DFT results

Task: estimate the SevenNet-l3i5 (machine-learned potential) result for Na2TaNbO6 in P4/mmm.
Answer: lowest optical-branch frequency at the BZ center (negative for an imaginary mode) -152.8 cm^-1

Task: estimate the PBE result for BN in F4̄3m, no. 216 (biaxial ε∥ = -1.5%, (111) plane).
Answer: lowest optical-branch frequency at the BZ center (negative for an imaginary mode) 1032 cm^-1, average electronic part of the relative permittivity 4.590, mean long-wavelength refractive index 2.142 and birefringence n∥ − n⊥ relative to the optic axis 0.026
Experimentally, unstrained BN (cubic (zincblende), F-43m) has a refractive index of 2.117 (at 589 nm, 300 K). Experimentally, unstrained BN (cubic, F-43m) has an electronic permittivity of 4.5 (300 K). Experimentally, unstrained BN (hexagonal layered (hBN), P63/mmc) has a size of the birefringence of 0.9 (single crystal, at 250 nm, optically negative, imaging spectroscopic ellipsometry).

Task: estimate the r2SCAN+rVV10 result for ordered PbZr₀.₅Ti₀.₅O₃ in P4mm, no. 99.
Answer: lowest optical-branch frequency at the BZ center (negative for an imaginary mode) -30.46 cm^-1

Task: estimate the PBE result for In2AlP2Sb in I-4m2 (on the lattice of In2AlAs2Sb).
Answer: lowest optical-branch frequency at the BZ center (negative for an imaginary mode) 50.53 cm^-1

Task: estimate the GFN1-xTB (tight binding) result for SbB₃N₄ in Pmm2, no. 25.
Answer: lowest optical-branch frequency at the BZ center (negative for an imaginary mode) -126.6 cm^-1

Q: What does Tersoff (force field) give for GeSi2 in C2/m (+3.6% uniaxial strain along [100], other dimensions held)?
A: The lowest optical-branch frequency at the BZ center (negative for an imaginary mode) is 152.6 cm^-1.

Task: estimate the PET-OMat-S (machine-learned potential) result for AlB2-type TaB₂ in P6/mmm, no. 191 (biaxial ε∥ = +1.5%, (0001) plane).
Answer: lowest optical-branch frequency at the BZ center (negative for an imaginary mode) 385.2 cm^-1

Q: What does r²SCAN give for cubic double perovskite Ba₂YNbO₆ ((111) plane strained biaxially by +1%, remaining dimensions unchanged)?
A: The lowest optical-branch frequency at the BZ center (negative for an imaginary mode) is -71.11 cm^-1.

Q: What does r²SCAN give for Hg2SeTe in P3m1 (+3% uniaxial strain along [11-20])?
A: The lowest optical-branch frequency at the BZ center (negative for an imaginary mode) is 15.40 cm^-1.

Q: What does PET-OMAD-S (machine-learned potential) give for MgScAlO₄ in R3m, no. 160 (P = 4 GPa)?
A: The lowest optical-branch frequency at the BZ center (negative for an imaginary mode) is 138.7 cm^-1.

Q: What does MACE-MPA-0 (machine-learned potential) give for rutile SnO₂ (shear strain of +3.6% between the [001] and [100] directions)?
A: The lowest optical-branch frequency at the BZ center (negative for an imaginary mode) is 111.7 cm^-1.

Task: estimate the PET-MAD-S 1.6 (machine-learned potential) result for ordered PbSe₀.₅Te₀.₅ in R3̄m, no. 166.
Answer: lowest optical-branch frequency at the BZ center (negative for an imaginary mode) 34.27 cm^-1